DFT results

stage-1 LiC6 by GFN1-xTB (tight binding) -> volume 8.5 Å³ per atom
wurtzite GaN [P63mc], +3% biaxial strain in the (0001) plane by DFT (PBE) -> volume 12.3 Å³ per atom; vs experimental value: unstrained GaN (P63mc): volume 11.52 Å³/atom (diffraction)
Pb2MnNiO5 [Ima2] by PBE+U -> volume 14.3 Å³ per atom
TiWO5 [#25] by WC -> volume 13.1 Å³ per atom
Hf2Si2PI [#99] by DFT (PBEsol) -> volume 18.9 Å³ per atom
ScSbSeTe2 [#11], -4.5% biaxial strain parallel to (001) by PBE+D3(BJ) -> volume 27.4 Å³ per atom
Mg2Zn3CdO6 [#8], under uniaxial strain of -1.5% in the [010] direction by DFT (PBEsol) -> volume 12.5 Å³ per atom
ScInSi2O7 [C2/c] by DFT (PBEsol) -> volume 11.8 Å³ per atom
SrPbBr4 [P4/nmm], at 2 GPa by r2SCAN+D3(BJ) -> volume 29.4 Å³ per atom
Ti3MoAl8 [#38] by MACE-MPA-0 (machine-learned potential) -> volume 15.6 Å³ per atom
TiPdSi2 [#31], under uniaxial strain of -1% in the [001] direction by PET-MAD-S 1.6 (machine-learned potential) -> volume 14.2 Å³ per atom
SnSSe [C2/m], +2% uniaxial strain along [010] by PBE+D3(BJ) -> volume 24.3 Å³ per atom
ordered W0.5Mo0.5Co3 [#187], -1% biaxial strain parallel to (0001) by EAM (force field) -> volume 12.0 Å³ per atom
Pb2ZrTiSe6 [Cm] by DFT (PBEsol) -> volume 27.4 Å³ per atom
ordered ZnS0.5Se0.5 [#156], -1.5% biaxial strain parallel to (0001) by PET-OMat-S (machine-learned potential) -> volume 21.4 Å³ per atom
Co3Fe [#12] by DFT (PBEsol) -> volume 10.6 Å³ per atom
SbBN2 [#187] by optB88-vdW -> volume 12.5 Å³ per atom
Au3Ag3Sn2 [#38], -3.6% biaxial strain parallel to (001) by MACE-MPA-0 (machine-learned potential) -> volume 19.3 Å³ per atom
ZrGeN2 [#123] by DFT (PBEsol) -> volume 11.8 Å³ per atom
ordered InP0.4As0.6 [#44], +1.5% biaxial strain parallel to (010) by DFT (PBEsol) -> volume 27.4 Å³ per atom
orthorhombic NaTaO3 [Pnma], +1% uniaxial strain along [001] by PET-OMat-S (machine-learned potential) -> volume 12.2 Å³ per atom; vs experimental value: unstrained NaTaO3 (Pnma): volume 12.54 Å³/atom (diffraction)
anhydrous zinc sulfate [#216], pressurized to 1.5 GPa by DFT (r2SCAN) -> volume 19.3 Å³ per atom; vs experimental value: ZnSO4 (Pnma) at ambient pressure: volume 11.48 Å³/atom (diffraction)
ordered Zr0.5Ti0.5O [#174] by SevenNet-l3i5 (machine-learned potential) -> volume 11.5 Å³ per atom
C15 MgCu2 by DFT (PBEsol) -> volume 13.9 Å³ per atom; vs experimental value: volume 14.42 Å³/atom (diffraction)
hexagonal nickel monotelluride, +0.5% biaxial strain parallel to (0001) by PW91 -> volume 19.0 Å³ per atom; vs experimental value: unstrained NiTe (P63/mmc): volume 18.45 Å³/atom (diffraction)
ScCdInO4 [#74] by MACE-MPA-0 (machine-learned potential) -> volume 13.9 Å³ per atom
ordered Hf0.5Zr0.5O2 [#115], -3% biaxial strain parallel to (100) by MACE-MPA-0 (machine-learned potential) -> volume 11.2 Å³ per atom
CrGaF5 [#71], +4.5% biaxial strain parallel to (010) by SevenNet-0 (machine-learned potential) -> volume 14.4 Å³ per atom
PtPdGeSi [#11] by DFT (r2SCAN) -> volume 15.7 Å³ per atom
Sr2RuNbO6 [P4/mmm], +1.6% biaxial strain in the (110) plane by SevenNet-0 (machine-learned potential) -> volume 13.5 Å³ per atom
ScBi2TiO6 [#146], -3% biaxial strain parallel to (0001) by DFT (PBE) -> volume 13.2 Å³ per atom
CdCoSe2 [#8] by MACE-MPA-0 (machine-learned potential) -> volume 24.4 Å³ per atom